Q: What does r²SCAN give for AlVPbO4 (space group Cmce, no. 64)?
A: The net magnetic moment is 0.00 μB/atom.

Q: What does MACE-MPA-0+D3(BJ) (machine-learned potential) give for Nb2CaSr3O9 (space group P-3m1, no. 164)?
A: The formation energy is -3.09 eV/atom.

Task: estimate the GGA-PBE result for AgNi4Er (space group F-43m, no. 216).
Answer: largest spin moment on one atom 2.650 μB

Task: estimate the GGA-PBE result for MnCuB8 (space group C2/m) (at 6 GPa).
Answer: net magnetic moment 0.05 μB/atom

Q: What does GGA-PBEsol give for 10H-SiC (space group P3m1, no. 156) ((0001) plane strained biaxially by +2.4%)?
A: The computed smallest direct gap is 2.981 eV.
As measured, unstrained SiC (3C, F-43m) has a smallest direct gap of 5.8 eV (X5v-X1c critical point transition, assigned with band calculation, reflectivity).

Q: What does GGA-PBEsol give for Nb2Te5 (space group Cmmm, no. 65)?
A: The formation energy is -0.03 eV/atom.

Q: What does PET-MAD-S 1.6 (machine-learned potential) give for MoAl (space group R-3m)?
A: The volume is 15.1 Å³/atom.

Q: What does GGA-PBEsol give for a 2D form of PtSnSe4?
A: The ionization energy is 5.44 eV.

Q: What does PET-MAD-S 1.6 (machine-learned potential) give for Cd5Pb3Te8 (space group Cm) (remark: without LO-TO splitting)?
A: The highest zone-center phonon frequency is 165 cm-1.

Q: What does PBEsol+D3 give for GaSe (space group P63/mmc, no. 194) (constrained to the GaTe lattice)?
A: The computed band gap is 0.00 eV.
Experiment gives unstrained GaSe (phase not stated) a band gap of 2.13 eV (0 K).

Q: What does GGA-PBEsol give for LaAlO3 (space group P3m1)?
A: The volume is 13.0 Å³/atom.
In experiments on LaAlO3 (Pm-3m), the volume is 11.08 Å³/atom (diffraction).

Task: estimate the rVV10 result for AlN (space group P63/mmc).
Answer: density 2.164 g/cm³, mean distance to the nearest neighbour 1.810 Å, lattice constant a 3.134 Å, lattice constant c 7.394 Å and mean distance from the Al site to its 3 nearest neighbours 1.810 Å
In the lab, AlN (graphite-like (g-AlN), P63/mmc) shows a = 3.08 Å (film, few-monolayer epitaxial layer on nitrided Si(111)). In the lab, AlN (point group 6mm, P63mc) shows a density of 3.26 g/cm³.

Q: What does GGA-PBEsol give for SnCuInAg (space group Pm, no. 6) (uniaxial strain ∥ [001]: -3%)?
A: The longest distance from Ag to its first shell of neighbours is 3.279 Å and the mean transverse strain is 1.160 %.

Task: estimate the GGA-PBE result for MoZrSi4 (space group P2, no. 3) (uniaxial strain ∥ [001]: +0.8%).
Answer: longest distance from Zr to its first shell of neighbours 3.345 Å and mean transverse strain -0.157 %

Q: What does r²SCAN give for a 2D form of SnZrS4?
A: The lowest optical phonon at the zone centre (negative if imaginary) is 44.94 cm⁻¹.

Q: What does AM05 give for BaSrTi2O6 (space group P4mm)?
A: The mean electron effective mass is 0.57 m_e.

Q: What does GGA-PBE give for Zn3Mn (space group P63/mmc, no. 194)?
A: The formation energy is -0.01 eV/atom.

Q: What does LDA give for TiSnSr2O6 (space group Pmm2, no. 25) (remark: doubtful: it includes the strain energy of another functional's geometry)?
A: The formation energy is -3.04 eV/atom.

Task: estimate the GGA-PBE result for NbAlO4 (space group P-4m2, no. 115) (constrained to the ScNbO4 lattice) (remark: without LO-TO splitting).
Answer: highest zone-center phonon frequency 611 cm-1

Task: estimate the optB88-vdW result for Hf5C2N3 (space group R-3m, no. 166) ((0001) plane strained biaxially by -1.2%).
Answer: density of states within about 0.2 eV of the Fermi level 0.229 states/eV per atom

Q: What does r²SCAN give for TiHfO4 (space group Pmn21, no. 31) (at 20 GPa) (remark: doubtful)?
A: The mean electron effective mass is 1.48 m_e.

Q: What does PBE+D3(BJ) give for TaS2 (space group R-3m, no. 166) ((0001) plane strained biaxially by -1.5%)?
A: The lattice constant a is 3.278 Å, the lattice constant c is 35.40 Å, the density is 7.412 g/cm³, the mean distance to the nearest neighbour is 2.457 Å, the shortest distance from Ta to its first shell of neighbours is 2.456 Å and the longest distance from Ta to its first shell of neighbours is 2.459 Å.
Measurements on unstrained TaS2 (hexagonal) find a density of 6.86 g/cm³ (298 K). Measurements on unstrained TaS2 (γ, C19 type, R-3m) find a = 3.32 Å (X-ray diffraction).

Task: estimate the Stillinger-Weber (force field) result for Zn3SSeTe (space group P3m1, no. 156) ((0001) plane strained biaxially by -1%).
Answer: energy relative to the unstrained cell 2.931 meV/atom and mean in-plane stress, positive in tension -1.987 GPa

Task: estimate the LDA result for Cd2SSe (space group Pmn21, no. 31).
Answer: longest distance from Se to its first shell of neighbours 2.597 Å